formula	space group	system	method	remark	result	measured
Sr(OH)2 (strontium hydroxide)	Pnma	-	revTPSS	-	theoretical minimum direct energy gap 4.49 eV	-
K3SmAs2S8	C2/c	-	rev-vdW-DF2	-	E_f -1.0 eV atom⁻¹	-
SrB4O7 (strontium tetraborate)	Pmn2_1	-	r2SCAN+rVV10	-	mean atomic volume 8 Å3/atom	volume = 8.37 Å³/atom (diffraction)
AlB2-type HfB2	P6/mmm	-	MS2	-	E_f -1.0 eV atom⁻¹	formation enthalpy = -334.7 kJ/mol (hexagonal, 298 K)
rock-salt titanium mononitride	Fm-3m	-	BLYP	-	isotropic shear modulus 173 GPa; E (polycrystalline average) 424 GPa; isotropic Poisson's ratio 0.226; elastic constant C11 517 GPa; elastic constant C12 128 GPa; elastic constant C13 128 GPa	shear modulus = 176.2 GPa, Young's modulus = 450 GPa (298 K), Poisson's ratio = 0.25, C11 = 625 GPa (cubic), C12 = 171 GPa (cubic)
L12 Pd3Sn	Pm-3m	-	GGA-PBE	-	mean atomic volume 16 Å3/atom	volume = 15.61 Å³/atom (diffraction)
chalcopyrite copper aluminum sulfide	-	-	optB88-vdW	-	isotropic shear modulus 34.8 GPa; E (polycrystalline average) 91.3 GPa; isotropic Poisson's ratio 0.314; elastic constant C11 109 GPa; elastic constant C12 65.2 GPa; elastic constant C13 68.5 GPa	-
cotunnite-type SnCl2	Pnma	-	r2SCAN+D4	-	E_f -1.2 eV atom⁻¹	formation enthalpy = -325.1 kJ/mol (298 K, tabulated standard enthalpy of formation)
B1 barium selenide	-	at the r2SCAN+rVV10 geometry	GGA-PBEsol	on the structure from r²SCAN+rVV10	high-frequency dielectric constant 5.41	electronic permittivity = 4.97 (rock-salt)
B1 rubidium bromide	-	-	HSE	-	unit-cell parameter a 6.974 Å	a = 6.891 Å (293 K, X-ray back-reflection)
CsHoZnTe3	Cmcm	-	DFT-LDA	-	unit-cell parameter a 4.276 Å; b-axis length 16.349 Å; length of lattice vector c 11.315 Å	a = 4.376, b = 16.721, c = 11.582 Å (153 K, X-ray diffraction, on the paper's own axes)
Tl4CdI6	P4/mnc	-	RPBE	it relaxed far from the starting structure	E_f -0.7 eV atom⁻¹	-
wolframite-type magnesium tungsten oxide	P2/c	-	r²SCAN	-	high-frequency dielectric constant 4.10	-
GdAs (gadolinium arsenide)	Fm-3m	-	r2SCAN0	-	mean atomic volume 26 Å3/atom	volume = 25.08 Å³/atom (diffraction)
KAl3(SO4)2(OH)6	R-3m	-	DFT-LDA	-	unit-cell parameter a 6.911 Å; length of lattice vector c 16.598 Å	a = 6.982, c = 17.32 Å (alunite)
zinc-blende boron phosphide	F-43m	-	revPBE+D3	-	E_f -0.5 eV atom⁻¹	formation enthalpy = -0.598 eV/atom (cubic, 298 K)
pyrite-type cobalt diselenide	-	-	BLYP	-	mean atomic volume 18 Å3/atom	volume = 16.76 Å³/atom (diffraction)
francisite (BiCu3O2(SeO3)2Cl)	-	-	BLYP	-	high-frequency dielectric constant 6.52	-
Eu2ZnGe2OS6	P-42_1m	-	r²SCAN	-	cohesive energy E_coh 4.26 eV atom⁻¹	-
AsSeI	P2_1/c	-	vdW-DF2	-	unit-cell parameter a 9.567 Å; b-axis length 4.417 Å; length of lattice vector c 13.745 Å; β 131.53 °	-
MnWO4 (manganese(II) tungstate)	P2/c	-	r2SCANh	-	unit-cell parameter a 4.796 Å; b-axis length 5.750 Å; length of lattice vector c 4.974 Å; β 91.03 °	a = 4.824, b = 5.75, c = 4.99 Å (on the paper's own axes)
Ga4SnS7	Pc	-	HSE	-	mean atomic volume 24 Å3/atom	volume = 22.91 Å³/atom (293 K, diffraction)
W5B21	P6_3/m	-	AM05	in the model cell's axes, which needn't be the real crystal's	elastic constant C11 635 GPa; elastic constant C12 117 GPa; elastic constant C13 156 GPa; elastic constant C33 561 GPa; elastic constant C44 274 GPa; elastic constant C66 259 GPa	-
Nb2AlC MAX phase	P6_3/mmc	-	DFT-LDA	-	mean atomic volume 14 Å3/atom	-